At the r2SCAN+rVV10 level, chalcopyrite CuBSe2 shows an energy of formation of -0.19 eV per atom.
At the r²SCAN level, Be2Co2Zr (space group C2/m) shows a net moment of 0.00 μB per atom.
At the r²SCAN level, CoCrBaP2 (space group I-4m2) (remark: the magnetic order is undecided) shows a net moment of 0.22 μB per atom.
According to PBE, RuFeSb (space group F-43m) has a volume of 18.3 Å³ per atom.
At the r2SCAN+U level, bismuth indate (space group R3c) shows a calculated least direct gap of 3.73 eV.
According to PBE, NaGd2CuS4 (space group R3m) has a volume of 22.2 Å³ per atom.
At the HSE06 level, AuLiRb2I6 (space group I4/mmm) shows a calculated band gap of 1.17 eV.
According to r2SCAN+rVV10, IrCoBi2Se2 (space group P21) has a net moment of 0.00 μB per atom.
At the r2SCAN+D3 level, bromine (space group Immm) shows a volume of 30.2 Å³ per atom. As measured, Br (Cmce) has a volume of 32.57 Å³/atom (123 K, diffraction).
At the r²SCAN level, AlCuZr (space group R-3m) shows a net moment of 0.32 μB per atom.
At the HSE06 with spin-orbit coupling level, YZnAsTe (space group P3m1) shows an excess of the least direct gap over the band gap by HSE06 with spin-orbit coupling of 0.51 eV and a narrowing of HSE06's band gap by spin-orbit coupling of 0.25 eV.
According to r²SCAN, CdAu2F8 (space group I4/m) has an energy of formation of -1.50 eV per atom.
According to r2SCAN+U, Fe4Rb13O17 (space group P1) has a volume of 20.5 Å³ per atom.
According to r2SCAN+rVV10, Zr2ThI6 (space group P63/mcm) has a calculated band gap of 0.59 eV.
According to r2SCAN+U, manganese hexafluorozirconate (space group P42/m) has a density of 4.57 g/cm³ and an energy above competing phases of 9 meV/atom. As measured, MnZrF6 (cubic, ordered ReO3 type, Fm-3m) has a density of 3.177 g/cm³ (X-ray density).
At the r2SCAN+rVV10 level, HfTl2Se3 (space group P21/m) shows a net moment of 0.00 μB per atom.
At the r2SCAN+rVV10 level, MnCrSeS (space group Cm) shows a net moment of 0.00 μB per atom.
According to r2SCAN+U+V (U and V by linear response), FeB2O3F2 (space group Cm) (element: Fe) has a largest moment of an atom by r2SCAN+U+V of 3.47 μB.
According to PBEsol+DMFT at 600 K with a fixed double counting, paramagnetic, NiAs-type iron mononitride (space group P63/mmc) (double counting: fixed, kelvin: 600) has a paramagnet's gap by DMFT of 0.0 eV, a mass enhancement by DMFT of 3.5, an electronic heat capacity coefficient γ by DMFT, per formula unit of 55.9 mJ/(mol K²), a paramagnet's largest lasting local moment along one axis by DMFT of 1.6 μB and a largest instantaneous local moment along one axis by DMFT of 2.29 μB.
According to r2SCAN+rVV10, ThBiTe2 (space group C2/m) has a density of 8.05 g/cm³, a cohesive energy of 4.39 eV/atom and a states at Fermi level of 0.261 per eV per atom.
According to PBE, CuBa2BS4 (space group Fddd) has a density of 4.24 g/cm³, an energy above competing phases of 99 meV/atom and a cohesive energy of 4.43 eV/atom.
According to r2SCAN+U, Cr2Ba2RbF11 (space group I4/mmm) has a spin polarisation of a current along its best direction of 0.0 %, a largest altermagnetic splitting of 0.00 eV and a mean altermagnetic splitting of 0.000 eV.
At the r²SCAN level, Ca2GdO5B (space group C2/m) shows a net moment of 0.00 μB per atom.
At the r2SCAN+rVV10 level, WPb2O5 (space group P4mm) shows a net moment of 0.00 μB per atom.